Crystal & Space group & Case & Functional & Remark & Result & expt. \\
\hline
2H epsilon-GaSe & - & - & GW (G0W0 from PBE) & - & computed band gap 1.6 eV & band gap 2.1 eV (layered bulk, photoluminescence) \\
LaRu2FeO6 & R3 & - & r²SCAN & - & density of states within about 0.2 eV of the Fermi level 0.985 states/eV per atom; spin polarisation near the Fermi level 2.50 %; largest spin moment on one atom 3.877 μB & - \\
monoclinic La$_2$OSe$_2$ & #14 & under biaxial strain of -0.8% in the (001) plane & GGA-PBEsol & - & lattice constant a 8.810 Å; lattice constant b 7.336 Å; lattice constant c 7.411 Å; density 6.353 g/cm³; mean distance to the nearest neighbour 2.623 Å; shortest distance from La to its first shell of neighbours 2.381 Å & - \\
rhombohedral BiO$_3$Ru & #161 & - & LAK & doubtful: it relaxed to a cell whose proportions differ from the given one's by over 8% & volume 13 Å³/atom & - \\